* La2Ni5C3 (P4/mbm): DFT-r2SCAN lattice constant a 8.267 Å, lattice constant c 4.032 Å; vs experiment: a = 8.331, c = 4.028 Å (tetragonal)
* alpha-Nb2C (Pnma, no. 62), axes b < c < a: DFT-r2SCAN lattice constant a 10.971 Å, lattice constant b 3.094 Å, lattice constant c 4.975 Å
* CrB-type TaB: DFT-r2SCAN lattice constant a 3.2774 Å, lattice constant b 8.6827 Å, lattice constant c 3.1545 Å; vs experiment: a = 3.276, b = 8.669, c = 3.157 Å (diffraction, on the paper's own axes)
* Ca/Hf co-substituted wurtzite AlN with cation-site fractions of 16.7% Ca and 16.7% Hf, (0001) film at -1% biaxial strain, one quasi-random Al32Ca8Hf8N48 cell: DFT-r2SCAN (remark: not checked against measurements) lattice constant a 3.269 Å, lattice constant c 5.206 Å
* Ce-alloyed polar Pca2₁ Hf0.25Zr0.75O2 with Ce on 3.12% of cation sites, stress-free, one quasi-random Zr24Hf7CeO64 cell: DFT-r2SCAN lattice constant a 5.287 Å, lattice constant b 5.076 Å, lattice constant c 5.102 Å
* intermetallic RhPb2 (I4/mcm, no. 140): DFT-r2SCAN lattice constant a 6.725 Å, lattice constant c 5.888 Å; vs experiment: a = 6.65, c = 5.85 Å (CuAl2 type (C16))
* perovskite SrSnO3, (110) film at +2% biaxial strain, space group Pnma, pseudocubic axes a ≤ b: DFT-PBEsol (remark: not checked against measurements) lattice constant a 4.048 Å, lattice constant b 4.048 Å, lattice constant c 4.125 Å, volume per formula unit 67.54 Å³, mean bond angle at the anions that join octahedra 155.7 degrees, largest deviation of a cell angle from 90° 2.2 degrees
* layered hexagonal (held flat) Al0.67Sc0.33N with Ti on 4.17% of the cation sites and C on 4.17% of the anion sites, stress-free, one quasi-random Al30Sc16Ti2C2N46 cell: DFT-r2SCAN (remark: not checked against measurements) lattice constant a 3.443 Å, lattice constant c 4.309 Å
* Zn/Si co-substituted wurtzite AlN with cation-site fractions of 8.33% Zn and 8.33% Si, (0001) film at +1% biaxial strain, one quasi-random Al40Zn4Si4N48 cell: r²SCAN+rVV10 (remark: not checked against measurements) lattice constant a 3.132 Å, lattice constant c 4.959 Å
* vacancy-compensated Y-doped Pca2₁ Hf0.5Zr0.5O2, Y on 12.5% of cation sites and vacancies on 3.12% of O sites, (111) film at +2% biaxial strain, one quasi-random Hf14Zr14Y4O62 cell: DFT-PBEsol (remark: not checked against measurements; the polar phase is strongly distorted) lattice constant a 5.267 Å, lattice constant b 5.117 Å, lattice constant c 5.143 Å
* SrTiO3 (perovskite, 4 f.u. cell, 1 Ba in place of Sr), (110) film at -2% biaxial strain, space group Pmm2, pseudocubic axes a ≤ b: DFT (LDA) (remark: not checked against measurements; for one orientation of the dopants) lattice constant a 3.868 Å, lattice constant b 3.868 Å, lattice constant c 3.802 Å, volume per formula unit 56.84 Å³, mean bond angle at the anions that join octahedra 172.2 degrees, largest deviation of a cell angle from 90° 1.9 degrees
* zirconium-doped rocksalt GaN, dopant site fraction 6.25%, compensating cation-vacancy site fraction 2.08%, stress-free, one quasi-random Ga44Zr3N48 cell: r²SCAN+rVV10 (remark: not checked against measurements) lattice constant a 4.243 Å
* Na2PdH2 (I4/mmm): DFT-r2SCAN lattice constant a 3.538 Å, lattice constant c 11.255 Å
* Y-substituted wurtzite AlN (41.7% cation-site substitution), stress-free, one quasi-random Al28Y20N48 cell: r²SCAN+rVV10 (remark: not checked against measurements) lattice constant a 3.415 Å, lattice constant c 5.204 Å
* B-substituted wurtzite Al0.75Sc0.25N (4.17% cation-site substitution), stress-free, one quasi-random Al34Sc12B2N48 cell: DFT-HSE06 (remark: not checked against measurements) lattice constant a 3.201 Å, lattice constant c 4.956 Å
* magnesium and hafnium co-doped Al0.67Sc0.33N, hexagonal BN-like polymorph with planarity enforced, 2.08% and 2.08% of cation sites respectively, stress-free, one quasi-random Al30Sc16HfMgN48 cell: DFT-PBEsol (remark: not checked against measurements) lattice constant a 3.448 Å, lattice constant c 4.289 Å
* wurtzite Al0.67Sc0.33N with Y on 8.33% of the cation sites, (0001) film at -2% biaxial strain, one quasi-random Al28Sc16Y4N48 cell: r²SCAN+rVV10 (remark: not checked against measurements) lattice constant a 3.260 Å, lattice constant c 5.149 Å
* B1-phase AlN with Zn occupying 6.25% and W occupying 2.08% of cation sites, stress-free, one quasi-random Al44Zn3WN48 cell: DFT-r2SCAN (remark: not checked against measurements) lattice constant a 4.068 Å
* cubic (B1) Al0.75Sc0.25N with 4.17% cation-site Mg and 4.17% anion-site O substitution, stress-free, one quasi-random Al34Sc12Mg2N46O2 cell: r²SCAN+rVV10 (remark: not checked against measurements) lattice constant a 4.179 Å
* Lu-doped layered hexagonal AlN (33.3% of cation sites, layers held flat), clamped to the wurtzite phase's (0001) plane at +3% biaxial strain, one quasi-random Al32Lu16N48 cell: DFT-PBEsol (remark: not checked against measurements) lattice constant a 3.417 Å, lattice constant c 4.513 Å
* vacancy-compensated Sc-doped Pca2₁ ZrO2, Sc on 6.25% of cation sites and vacancies on 1.56% of O sites, (111) film at -3% biaxial strain, one quasi-random Zr30Sc2O63 cell: DFT-r2SCAN (remark: not checked against measurements) lattice constant a 5.204 Å, lattice constant b 5.017 Å, lattice constant c 5.071 Å
* wurtzite-type Al0.67Sc0.33N substituted with magnesium on 18.8% of the cation sites and compensating nitrogen vacancies on 6.25% of the nitrogen sites, stress-free, one quasi-random Al23Sc16Mg9N45 cell: DFT-r2SCAN (remark: not checked against measurements) lattice constant a 3.355 Å, lattice constant c 5.032 Å
* In-substituted wurtzite Al0.83Sc0.17N (16.7% cation-site substitution), stress-free, one quasi-random Al32Sc8In8N48 cell: r²SCAN+rVV10 (remark: not checked against measurements) lattice constant a 3.244 Å, lattice constant c 5.144 Å
* polar orthorhombic (Pca21) Hf0.75Zr0.25O2 with Al on 12.5% of the cation sites and compensating vacancies on 3.12% of the O sites, stress-free, one quasi-random Hf21Zr7Al4O62 cell: r²SCAN+rVV10 (remark: not checked against measurements) lattice constant a 5.259 Å, lattice constant b 4.982 Å, lattice constant c 5.038 Å
* ZB AlN containing 16.7% beryllium and 16.7% hafnium (cation basis), stress-free, one quasi-random Al32Be8Hf8N48 cell: r²SCAN+rVV10 (remark: not checked against measurements) lattice constant a 4.406 Å
* intermetallic Au2HfAl (Fm-3m, no. 225): RPBE (remark: the lattice has imaginary phonons at 295 K in one or more functionals) lattice constant a 6.669 Å; vs experiment: a = 6.55 Å (Cu2AlMn type, from two-phase alloy of this nominal composition, X-ray powder diffraction)
* Ca/Ta co-substituted wurtzite GaN with cation-site fractions of 16.7% Ca and 8.33% Ta, stress-free, one quasi-random Ga36Ca8Ta4N48 cell: DFT-r2SCAN (remark: not checked against measurements) lattice constant a 3.309 Å, lattice constant c 5.293 Å
* intermetallic La2Pd2In (P4/mbm, no. 127): DFT-r2SCAN lattice constant a 7.921 Å, lattice constant c 3.963 Å
* zinc blende Al0.67Sc0.33N with Si on 18.8% of the cation sites and compensating vacancies on 6.25% of the cation sites, stress-free, one quasi-random Al20Sc16Si9N48 cell: DFT (LDA) (remark: not checked against measurements) lattice constant a 4.456 Å
* intermetallic LuZn3 (Pnma, no. 62), axes b < a < c: DFT-r2SCAN lattice constant a 6.567 Å, lattice constant b 4.244 Å, lattice constant c 9.845 Å
* Be/Ti co-substituted wurtzite GaN with cation-site fractions of 16.7% Be and 16.7% Ti, stress-free, one quasi-random Ga32Be8Ti8N48 cell: DFT-PBEsol (remark: not checked against measurements) lattice constant a 3.147 Å, lattice constant c 5.060 Å
* rs-GaN with 4.17 cation% Sb, stress-free, one quasi-random Ga46Sb2N48 cell: DFT-PBEsol (remark: not checked against measurements; an electronic state is unsure) lattice constant a 4.260 Å